r2SCAN run on Au2CaBaAs2 (C2/m, no. 12) finished: cell parameter a = 7.778 Å, unit-cell edge length b = 4.493 Å, unit cell dimension c = 8.503 Å, crystal density = 8.061 g/cm^3, average nearest-neighbor distance ⟨dNN⟩ = 2.835 Å, average nearest-neighbor distance around As (CN = 3) = 2.597 Å
HSE06 run on CaBeSi2N4 (I-4) finished: calculated minimum vertical band gap = 4.649 eV
MACE-MPA-0 (machine-learned potential) run on Al3CuHf3Si2 (P-62m, no. 189) (remark: without LO-TO splitting) finished: highest Γ-point phonon frequency = 363 1/cm
AM05 run on SiGe (P21, no. 4) (remark: doubtful) finished: average ε∞ = 27.19, static refractive index n(0) averaged over directions = 5.214
WC run on CsSbCl6 (cesium hexachloroantimonate) (R-3, no. 148), (0001)-plane biaxial strain: +2.4% finished: average volume per atom = 32 Å³ per atom
v2-sregTM run on tetragonal Fe2B (I4/mcm), at 8 GPa finished: net spin moment = 1.3 μB per atom [experiment: Fe2B (Al2Cu type, I4/mcm) at ambient pressure: saturation moment per atom = 1.28 μB (bulk magnetic measurements)]
MS-B86bl run on NaAlAsH (P63mc) finished: average volume per atom = 19 Å³ per atom
PBEsol run on Ta5TiN6 (Imm2) finished: elastic Debye temperature θD = 569.6 K
PBEsol run on CuAu-ordered CuInS2 (P-4m2), +1% biaxial strain in the (001) plane, other dimensions held (remark: without LO-TO splitting) finished: highest Γ-point phonon frequency = 294 1/cm [experiment: unstrained CuInS2 (I-42d): highest zone-centre phonon = 328 cm⁻¹ (infrared spectroscopy)]
BEEF-vdW run on Pt4RuIrSc6 (C2/m, no. 12) (remark: doubtful: the cells may differ in a second way, such as a distortion that only some of them made, so their differences needn't come from the stated change) finished: mean density of states in a window of roughly ±0.4 eV centred on EF = 0.588 states/eV per atom
r2SCAN run on Mo2RuIr5Al4 (I4/mmm), -0.8% uniaxial strain along [100] (remark: without LO-TO splitting) finished: highest Γ-point phonon frequency = 394 1/cm
r2SCAN run on YAgMgCa (F-43m, no. 216) finished: frequency of the lowest Γ-point optical mode (negative values denote imaginary frequencies) = 71.39 1/cm
MACE-MPA-0 (machine-learned potential) run on ZrCdRb2O4 (I-4, no. 82), lattice parameters set to K2CdZrO4 values (remark: doubtful: it relaxed to a cell whose proportions differ from the given one's by over 8%; without LO-TO splitting) finished: highest Γ-point phonon frequency = 724 1/cm
HSE06 run on InRh2Mg (Fm-3m, no. 225) (remark: doubtful) finished: mean carrier speed at the Fermi energy = 8.929 10⁵ m/s
r2SCAN run on Au4Si (I-42m) (remark: without LO-TO splitting) finished: highest Γ-point phonon frequency = 314 1/cm
PBEsol run on Ag2Ba2S2Se (C2/m, no. 12), (001)-plane biaxial strain: -1.5% (remark: without LO-TO splitting) finished: highest Γ-point phonon frequency = 267 1/cm